First-principles data

[r2SCAN] rock-salt BaTe [Fm-3m]: volume = 44.0 Å³ per atom; vs measured: volume = 42.62 Å³/atom (diffraction)
[r2SCAN] cubic YLaAg4 [F-43m]: density = 8.167 g/cm³, mean distance to the nearest neighbour = 3.028 Å, lattice constant a = 8.124 Å, mean distance from the Ag site to its 6 nearest neighbours = 2.872 Å
[r2SCAN] Cs2KCo3Se6 [C2/m], +2.4% biaxial strain in the (100) plane: lowest optical phonon at the zone centre (negative if imaginary) = 43.11 cm⁻¹
[PBEsol] orthorhombic WSc2N4 [Fddd]: volume = 12.7 Å³ per atom
[LDA] orthorhombic SiH3I [Pmn2_1], at the lattice parameters of SiH3Br (remark: without LO-TO splitting): highest zone-center phonon = 2147 cm⁻¹
[HSE06] Ru2ZrN [Cmmm]: volume = 13.7 Å³ per atom
[r2SCAN] monoclinic ordered In0.5Ga1.5CuO3 [C2/m]: mean distance from Cu to its 2 nearest neighbours = 1.930 Å, mean distance from In to its 2 nearest neighbours = 2.198 Å
[HSE06+D3(BJ)] trigonal ReNbSSe3 [P3m1] (remark: doubtful: the cells may be in different spin or electronic states, so their differences needn't come from the stated change): magnetic moment = 0.00 μB per atom
[PET-MAD-S 1.6 (machine-learned potential)] tetragonal IrTa2 [I4/mmm] (remark: doubtful: the cell is unstable against strain in DFT): elastic constant C11 = 247.8 GPa, elastic constant C12 = 270.3 GPa, elastic constant C13 = 171.9 GPa, elastic constant C33 = 326.9 GPa, elastic constant C44 = 103.2 GPa
[DD-RSH-CAM] orthorhombic ordered Mg0.2Hg0.4Zn0.4S [Imm2]: theoretical smallest direct gap = 2.156 eV
[SevenNet-0 (machine-learned potential)] Hf2SiN [P63/mmc]: formation energy = -1.22 eV per atom
[PET-OMAD-S (machine-learned potential)] TaNb3Au2 [Amm2], on the lattice of TaMo3Au2: lowest optical phonon at the zone centre (negative if imaginary) = 48.40 cm⁻¹
[r2SCAN+rVV10] tetragonal ordered Cd0.6Zn0.4Te [I-4m2]: theoretical band gap = 1.32 eV; vs measured: Cd0.6Zn0.4Te (alloy, F-43m): band gap = 1.84 eV (film, 4.5 K, exciton photoluminescence plus binding energy)
[HSE06] MnP [Cmcm] (remark: without LO-TO splitting): highest zone-center phonon = 530 cm⁻¹
[r2SCAN] Au3Ag2In [P-6m2], +2.25% shear strain between [11-20] and [0001]: density of states within about 0.2 eV of the Fermi level = 0.264 states/eV per atom, energy relative to the unstrained cell = 1.091 meV/atom, shear stress = 0.722 GPa
[PBEsol] hexagonal LuNaO2 [P6_3/mmc]: formation energy = -2.83 eV per atom